crystal, symmetry, functional, bulk modulus [GPa], measured
KAs, P212121, DFT-r2SCAN, 18, -
monoclinic CsAgTeSe2, "C2/m, No. 12", r²SCAN+rVV10, 24, -
orthorhombic V3Ge2Si4, "C222, No. 21", DFT-r2SCAN, 172, -
CuIn5Se4S4, F-43m, r²SCAN+rVV10, 69, -
triclinic Cu3(BO3)2, "P-1, No. 2", r²SCAN+U+rVV10, 104, -
cubic PtSnTe, "P2_13, No. 198", DFT-r2SCAN, 107, -
rhombohedral Mg2V5B12, "R-3m, No. 166", DFT-PBEsol, 213, -
monoclinic ordered K0.5Li0.5YGeS3, "P2_1/m, No. 11", r²SCAN+rVV10, 31, -
triclinic CaGe2O5, -, DFT-r2SCAN, 135, -
trigonal MgAl2S4, "P-3m1, No. 164", r²SCAN+rVV10, 43, -
orthorhombic HgZn2Si3As6, "I2_12_12_1, No. 24", DFT-r2SCAN, 74, -
Fe2CoNiSb8, P-1, DFT-r2SCAN, 93, -
tetragonal Sc3Hf6Co8, "P4/m, No. 83", DFT-r2SCAN, 129, -
triclinic Rb18Ti4O17, "P-1, No. 2", DFT-r2SCAN, 29, -
tetragonal ordered Rb0.5Li0.5MnAs, "P4/nmm, No. 129", DFT-r2SCAN, 29, -
Zr2FeAl3, P63/mmc, DFT-r2SCAN, 121, -
orthorhombic TlSmMo2O8, "Pbcn, No. 60", r²SCAN+rVV10, 43, -
monoclinic In3Al3SiS8, "C2, No. 5", r²SCAN+rVV10, 32, -
pseudobrookite-type Al2TiO5, -, DFT-r2SCAN, 203, -
trigonal LaAlGeTe, "P-3m1, No. 164", r²SCAN+rVV10, 34, -
orthorhombic CuMnPO4, "Cmcm, No. 63", r²SCAN+U, 136, -
tetragonal TiSnO3, -, DFT-r2SCAN, 75, TiSnO3 (R-3): bulk modulus 23 GPa (synchrotron powder diffraction in a diamond anvil cell to 19 GPa)
orthorhombic KZr2Se4, "Pnma, No. 62", r²SCAN+rVV10, 59, -
CuPt7Sn8Te8, P1, r²SCAN+rVV10, 103, -